Simulation summary

Q: What does GGA-PBE give for Ag3MnNi4 (I4/mmm)?
A: The density is 9.236 g/cm³, the mean distance to the closest neighbouring atom is 2.665 Å, the lattice parameter a is 5.502 Å, the c is 7.286 Å and the mean bond length between the Ag site and its 12 nearest neighbours is 2.693 Å.

Task: estimate the GGA-PBE result for wurtzite aluminum nitride (P6_3mc) ([11-20] axis strained uniaxially by -1%).
Answer: average volume per atom 10.6 A^3/atom
Experimentally, unstrained AlN (P63mc) has a volume of 10.43 Å³/atom (diffraction).

Task: estimate the MACE-MPA-0 (machine-learned potential) result for In4GeO8 (C2/m) (remark: without LO-TO splitting).
Answer: highest phonon wavenumber at q = 0 (without LO–TO splitting) 671 cm⁻¹

Task: estimate the GGA-PBEsol result for Co2RhRu (Cm) ((010)-plane biaxial strain: -1%).
Answer: magnetic moment per atom 0.74 μ_B/atom